According to GFN1-xTB (tight binding), monoclinic Ga4NP2As (Cm) has a volume per atom of 20.2 Å^3/atom. According to SCAN, monoclinic lithium tin trichloride (LiSnCl3) (Pm) has a volume per atom of 27.6 Å^3/atom. At the TM level, trigonal CoCuRu (P3m1) shows a DOS near E_F (about ±0.2 eV) of 0.879 states/eV per atom, a spin polarisation in the vicinity of the Fermi level of -19.94 % and a largest on-site spin moment of 1.753 Bohr magnetons. At the GGA-PBEsol level, Ag2PdSn (P21/m) shows a volume per atom of 17.2 Å^3/atom. At the PET-OMAD-S (machine-learned potential) level, tetragonal Ca2Sr2Sb2S (I4/mmm) shows a bulk elastic modulus of 40 GPa. According to rev-vdW-DF2, CI4 (I-42m) has a volume per atom of 35.9 Å^3/atom. According to GGA-PBEsol, La2Hf2O5Se2 (I4/mmm) has an E_f of -3.19 eV/atom. At the r2SCAN meta-GGA level, monoclinic C4H5N2O3P (P21/c) (at a pressure of 2 GPa) (remark: doubtful) shows a hole effective mass (harmonic mean over directions) of 2.322 m0. According to r2SCAN meta-GGA, tetragonal AgHg8 (I4/mmm) has an E_f of 0.07 eV/atom. At the TM level, trigonal ytterbium(II) bromide (YbBr2) (P-3m1) shows an average electron effective mass of 0.33 m0. According to PET-MAD-S 1.6 (machine-learned potential), LiNCO (R3m) (remark: without LO-TO splitting) has a top zone-centre optical mode of 2275 1/cm. At the SCAN level, tetragonal SnY2 (P4/nmm) shows a DOS near E_F (about ±0.2 eV) of 0.632 states/eV per atom. According to GGA-PBEsol, SnSi3 (P-4m2) (on the lattice of GeSi3) has a DOS near E_F (about ±0.2 eV) of 0.062 states/eV per atom. At the MACE-MPA-0 (machine-learned potential) level, trigonal Mo2CrNbC2N2 (P-3m1) shows an elastic stiffness coefficient c44 of 128.7 GPa, an isotropic Poisson ratio (VRH) of 0.321, a longitudinal acoustic velocity (polycrystalline average) of 8.550 km/s, a transverse sound velocity v_t of the polycrystalline aggregate of 4.391 km/s and a Debye temperature derived from elastic moduli of 678.6 K. According to HSE06 hybrid DFT, hexagonal ZrIn2C (P63/mmc) has a bulk elastic modulus of 86 GPa. According to r2SCAN meta-GGA, hexagonal Ga2PdPtSc2 (P-6m2) (lattice parameters set to Ti2PtPdGa2 values) has a DOS near E_F (about ±0.2 eV) of 0.421 states/eV per atom. According to HSE06 hybrid DFT, triclinic KRbH2S2O6 (P1) (+3% [001] uniaxial strain, lateral dimensions fixed) has a calculated bandgap energy of 6.42 eV. At the r2SCAN meta-GGA level, monoclinic BaSF6 (C2) (remark: doubtful: it includes the strain energy of another functional's geometry) shows an E_f of -2.54 eV/atom. According to MACE-MPA-0 (machine-learned potential), tetragonal Zn2Ni4HfGe (P4/mmm) (remark: doubtful: it relaxed to a cell whose proportions differ from the given one's by over 8%) has a volume per atom of 13.1 Å^3/atom. At the GGA-PBEsol level, TlSe-type indium monotelluride shows a calculated bandgap energy of 0.00 eV. When it is measured, the band gap is 0.22 eV (polycrystal, optical absorption). At the r2SCAN meta-GGA level, La2FeAlO6 (C2/m) shows a total magnetic moment per atom of 0.50 μB per atom. According to HSE03, rhombohedral ScGe2BiTe5 (R3m) has a calculated E_g^dir of 0.657 eV. At the r2SCAN+D3(BJ) level, orthorhombic Ga2CuHf (Cmcm) (at a pressure of 2 GPa) shows a volume per atom of 15.2 Å^3/atom. According to HSE06 hybrid DFT, monoclinic ScC2 (C2/m) has a calculated bandgap energy of 0.00 eV.